Simulation summary

## SnO (No. 225)
rev-vdW-DF2 results
total-energy difference E − E_Pmn21: 347.9 meV atom⁻¹

## CuPt-ordered Ga2PAs
DFT (PBE) results
calculated minimum direct band gap: 0.672 eV
measured: GaP0.5As0.5 (alloy, F-43m): smallest direct gap = 2.04 eV (polycrystal, 1e+17 carriers per cm³, 300 K, electroreflectance)

## beta-WSi2, (0001)-plane biaxial strain: +2.4%, cell clamped out of plane
HSEsol results
calculated minimum direct band gap: 0.971 eV

## Ge3Si11 (No. 160), +1% uniaxial deformation along [0001]
DFT (PBEsol) results
lattice parameter a: 3.869 Å
unit cell dimension c: 67.03 Å
theoretical density: 3.020 g/cm3
average nearest-neighbor distance: 2.372 Å
minimum first-shell distance around Ge: 2.383 Å
longest Ge–neighbour distance in the first coordination sphere: 2.461 Å

## Al6GaNAs6 (No. 8)
DFT (PBEsol) results
calculated E_gap: 0.61 eV

## Ba2Si3 (No. 44)
DFT (PBE) results
DOS near E_F (about ±0.2 eV): 0.574 states/eV per atom

## Sn5Ge3 (No. 8), Cm site ordering, fraction of unlike pairs = 50%
DFT (r2SCAN) results
DOS near E_F (about ±0.2 eV): 0.048 states/eV per atom
total energy minus that of the Cm configuration in which 75% of pairs are unlike: 19.21 meV atom⁻¹

## CdRuP2 (R3m)
DFT (r2SCAN) results
remark: doubtful: the average over energy may be far from the value at the Fermi level itself, and can even change the other way
DOS near E_F (about ±0.2 eV): 0.780 states/eV per atom

## Pt3Al7 (Im-3m), -3% biaxial strain in the (110) plane
PET-MAD-S 1.6 (machine-learned potential) results
average volume per atom: 16.4 Å³/atom

## CuIrGe2 (No. 58)
DFT (PBE) results
enthalpy of formation: -0.09 eV/atom

## NbScO4 (No. 31), -3% uniaxial deformation along [001]
DFT (PBEsol) results
calculated minimum direct band gap: 2.531 eV
measured: NbScO4 (P2/c): optical gap = 4.8 eV (from a fit with excitons, not a Tauc plot, at room temperature, by diffuse reflectance, on a powder)

## AlIn3As4 (No. 38)
PBE+D3(BJ) results
remark: doubtful: it includes the strain energy of another functional's geometry
enthalpy of formation: -0.22 eV/atom